Calculations on SnHgZn2S4 (I-42m) with DSH yield a theoretical smallest direct gap of 2.357 eV.
With TPSSh, we obtain for MgGa<sub>2</sub>Se<sub>4</sub> (magnesium gallium selenide) (#111) a theoretical smallest direct gap of 2.064 eV. Experimentally, MgGa2Se4 (defect chalcopyrite-like, tetragonal, I-4) has a band gap of 2.96 eV (powder, 300 K, UV-Vis-NIR diffuse reflectance).
With hybrid DFT (HSE06), we obtain for wurtzite-stannite copper cadmium germanium sulfide (#31) (+1% biaxial strain in (010), no Poisson relaxation) a theoretical smallest direct gap of 1.709 eV, a strain energy per atom of 1.601 meV/atom and an average of the two in-plane principal stresses (tension taken as positive) of 1.614 GPa. In experiments on unstrained Cu2CdGeS4 (orthorhombic wurtzite-like, Pmn21), the band gap is 2.05 eV (quoted from earlier experiment).
Calculations on vacancy-ordered double perovskite Cs2TeBr6 (Fm-3m) (+1.5% uniaxial strain along [001], other dimensions held) with hybrid DFT (HSE06) yield a theoretical smallest direct gap of 3.046 eV.
With LMBJ, we obtain for Ba<sub>3</sub>Sc<sub>4</sub>O<sub>9</sub> (#148) ((0001) plane strained biaxially by -3%) a theoretical smallest direct gap of 5.050 eV.
With hybrid DFT (HSE06), we obtain for YI<sub>3</sub> (yttrium iodide) (#176) (fixed NpI<sub>3</sub> cell) a theoretical smallest direct gap of 3.090 eV.
Calculations on high-pressure clinoenstatite (magnesium metasilicate) (#15) ([001]–[010] shear strain: +5.4%) with SCAN0 yield a theoretical smallest direct gap of 7.938 eV. When unstrained MgSiO3 (enstatite, Pbca) is measured, the band gap is 8.8 eV (300 K, normal-incidence specular reflectance).
Calculations on SbSe<sub>2</sub> (#12) (+3% biaxial strain in (001), no Poisson relaxation) with HSE06+D3 yield a theoretical smallest direct gap of 1.485 eV, a strain energy per atom of 7.880 meV/atom and an average of the two in-plane principal stresses (tension taken as positive) of 1.378 GPa.
With DFT (PBEsol), we obtain for Mg<sub>2</sub>La<sub>3</sub>AlO<sub>8</sub> (#38) a theoretical smallest direct gap of 2.544 eV.
With rev-vdW-DF2, we obtain for C<sub>8</sub>H<sub>6</sub>O<sub>4</sub>S<sub>2</sub>W (#2) a theoretical smallest direct gap of 1.944 eV.
Calculations on Sr<sub>3</sub>Bi<sub>2</sub>Se<sub>4</sub>Te<sub>2</sub> (#166) (fixed Sr<sub>3</sub>Bi<sub>2</sub>S<sub>4</sub>Te<sub>2</sub> cell) with r2SCAN+D4 yield a theoretical smallest direct gap of 1.017 eV.
Calculations on Na2InGaS4 (Amm2) with hybrid DFT (HSE06) yield a theoretical smallest direct gap of 2.677 eV.
Calculations on PbTi<sub>2</sub>SnO<sub>6</sub> (#225) with mBJ yield a theoretical smallest direct gap of 1.639 eV.
With hybrid DFT (HSE06), we obtain for LiTlTiF6 (P312) (biaxially strained by +3% in the (0001) plane, cell otherwise fixed) a theoretical smallest direct gap of 5.385 eV, a strain energy per atom of 4.018 meV/atom and an average of the two in-plane principal stresses (tension taken as positive) of 1.797 GPa.
With DFT (LDA), we obtain for Na<sub>3</sub>AuS<sub>2</sub> (#155) (fixed Ag<sub>3</sub>AuS<sub>2</sub> cell) a theoretical smallest direct gap of 2.861 eV.
Calculations on InSeBr (indium selenide bromide) (#156) with PBEsol+D3(BJ) yield a theoretical smallest direct gap of 1.597 eV.
Calculations on SrMg<sub>5</sub>P<sub>4</sub> (#164) ([11-20]–[0001] shear strain: +1.5%) with HSE03 yield a theoretical smallest direct gap of 2.465 eV.
Calculations on GeSiO<sub>4</sub> (#113) with HSE06@PBE yield a theoretical smallest direct gap of 4.958 eV.
Calculations on Ca2LaScCu2Se6 (Pm) with DFT (PBEsol) yield a theoretical smallest direct gap of 0.434 eV.
Calculations on InSH (#6) (uniaxial [001] strain of +2%) with r2SCAN+D3(BJ) yield a theoretical smallest direct gap of 2.040 eV.
Calculations on C<sub>4</sub>H<sub>5</sub>N<sub>2</sub>O<sub>3</sub>P (#14) (at 4 gigapascals) with HSE06+D3(BJ) yield a theoretical smallest direct gap of 3.844 eV.
Calculations on SrTiIrGa (F-43m) with r2SCAN0 yield a theoretical smallest direct gap of 2.418 eV.
Calculations on LiSbO<sub>2</sub> (#129) with DFT (LDA) yield a theoretical smallest direct gap of 0.894 eV.
Calculations on Ag<sub>2</sub>MgSnSTe<sub>3</sub> (#9) with WC (remark: doubtful: the gap is so narrow that the bands may be crossed or inverted) yield a theoretical smallest direct gap of 0.121 eV.